First-principles data

1. Ni3Fe (I4/mmm), uniaxially strained by +1.5% along [110]: MACE-MPA-0 (machine-learned potential) mean atomic volume 11.3 Å³/atom; vs experiment: unstrained Ni3Fe (Pm-3m): volume 11.14 Å³/atom (diffraction)
2. YLuSi2O7 (C2), -0.8% uniaxial strain along [001]: PET-MAD-S 1.6 (machine-learned potential) mean atomic volume 12.7 Å³/atom
3. NaGaS2 (P-6m2): LDA mean atomic volume 22.8 Å³/atom
4. ordered InP0.6As0.4 (I-4m2): GFN1-xTB (tight binding) mean atomic volume 27.1 Å³/atom
5. CdMnSeTe (Cm), uniaxially strained by +0.75% along [100]: PBEsol mean atomic volume 28.7 Å³/atom
6. YAlSe3 (R32), (0001) biaxial strain, ε = -3%: PBEsol mean atomic volume 23.5 Å³/atom
7. ordered W0.5Mo0.5CoAl2 (Pmm2), (001) biaxial strain, ε = +1%: PBE (remark: not the ground state) mean atomic volume 14.1 Å³/atom
8. α-quartz SiO2 (P3121), at 20 GPa: PBE mean atomic volume 9.9 Å³/atom; vs experiment: SiO2 (P3221) at ambient pressure: volume 12.54 Å³/atom (diffraction)
9. Nb6PtAl (Pm-3): PBEsol mean atomic volume 16.9 Å³/atom
10. scandium orthoarsenate (ScAsO4) (I-4): r2SCAN mean atomic volume 22.5 Å³/atom
11. ZrMoMn2Ru4 (R-3m), -1.5% biaxial strain in the (0001) plane: PBEsol mean atomic volume 14.2 Å³/atom
12. InGa2N3 (P3m1), (0001) biaxial strain, ε = +1%: GFN1-xTB (tight binding) mean atomic volume 14.5 Å³/atom